[PBE] GeTiO₄ (Cmmm): volume per atom = 10.3 Å³/atom
[PET-OMat-S+D3(BJ) (machine-learned potential)] tantala (Ta₂O₅) (Cmmm): volume per atom = 14.0 Å³/atom [experiment: Ta2O5 (Pmmm): volume 12.73 Å³/atom (diffraction)]
[PBEsol] CuAu-ordered GaAs₀.₅Sb₀.₅: volume per atom = 25.6 Å³/atom
[PET-MAD-S 1.6+D3(BJ) (machine-learned potential)] ordered GaSe₀.₅S₀.₅ (R3m): volume per atom = 22.8 Å³/atom
[SevenNet-0 (machine-learned potential)] LaNi₂P₂ (I4/mmm): volume per atom = 15.5 Å³/atom [experiment: volume 15.47 Å³/atom (diffraction)]
[SevenNet-l3i5 (machine-learned potential)] Hf3Zr3Ti2O16 (C2), +0.5% biaxial strain in the (010) plane: volume per atom = 11.4 Å³/atom
[PET-OMat-S (machine-learned potential)] MnPtTe₂ (Pmma), +1% strain applied along the [100] axis: volume per atom = 22.2 Å³/atom
[PET-OMat-S (machine-learned potential)] ReMoO₆ (P4mm): volume per atom = 13.9 Å³/atom
[r²SCAN] ordered K₀.₅Na₀.₅AlTe₂ (I422), -1.5% strain applied along the [001] axis: volume per atom = 30.9 Å³/atom
[PW91] TiRuP (P-62m), at 2 GPa: volume per atom = 13.8 Å³/atom
[r²SCAN] LaAlO3 (R3m): volume per atom = 13.5 Å³/atom [experiment: LaAlO3 (Pm-3m): volume 11.08 Å³/atom (diffraction)]
[PBEsol] bismuth antimonate (BiSbO₄) (Cmmm), -0.8% equibiaxial strain in (001): volume per atom = 14.2 Å³/atom [experiment: unstrained BiSbO4 (C2/c): volume 12.86 Å³/atom (293 K, diffraction)]
[LDA] hydrogen chloride (HCl) (I4mm), under 3 GPa: volume per atom = 13.7 Å³/atom [experiment: HCl (Cmc21) at ambient pressure: volume 19.77 Å³/atom (diffraction)]
[SevenNet-0 (machine-learned potential)] Bi₂TiAlO₆ (Fm-3m): volume per atom = 11.9 Å³/atom
[GFN1-xTB (tight binding)] ordered In₀.₅Ga₀.₅P (P3m1), -3% strain applied along the [1-100] axis: volume per atom = 23.9 Å³/atom
[PBEsol] perovskite sodium zinc fluoride, +1.5% equibiaxial strain in (001): volume per atom = 11.9 Å³/atom [experiment: unstrained NaZnF3 (Pnma): volume 11.72 Å³/atom (293 K, diffraction)]